First-principles data

With PBEsol, we obtain for the Be_Cd defect in wurtzite CdSe (P6_3mc) (x_Be = 25%) a calculated largest Eg near the Fermi energy of 0.790 eV and a calculated E_LUMO − E_HOMO of 0.790 eV. In the lab, undoped CdSe (P63mc) shows a band gap of 1.8 eV (295 K).
Calculations on the (10-10) surface of MgS (P63mc) (3.5 Å film) with r²SCAN yield an E_vac − E_VBM of 4.90 eV.
With r²SCAN, we obtain for Rb2HfF6 (P-3m1) a V/N of 16.9 Å3/atom. In experiments on it, the volume is 17.43 Å³/atom (diffraction).
With PET-OMat-S (machine-learned potential), we obtain for MnFeB2 (Amm2) an E_f of -0.44 eV/atom.
Calculations on the (010) surface of YInSe3 (P21/m) (8.3 Å film) with r²SCAN yield an E_vac − E_VBM of 6.02 eV.
With r²SCAN-L, we obtain for Gd substituting for Ca in Ca2Ru2O7 (I41/amd) (1 in 8) a density of states within about 0.4 eV of the Fermi energy of 0.368 states/eV per atom, a spin polarisation in the vicinity of the Fermi level of -6.81 %, a net spin magnetization integrated over the cell of 14.78 μ_B and a maximum site-projected spin moment of 6.727 μ_B.
With SCAN+rVV10, we obtain for a sheet of WSnS4 (C2/m) (N = 4 layers) a density of states within about 0.2 eV of the Fermi energy of 0.262 states/eV per atom.
With LDA, we obtain for a sheet of HfPt4S2Se8 (Cm) (1-layer-thick film) (remark: doubtful: it includes the strain energy of another functional's geometry) an E_f of -0.47 eV/atom.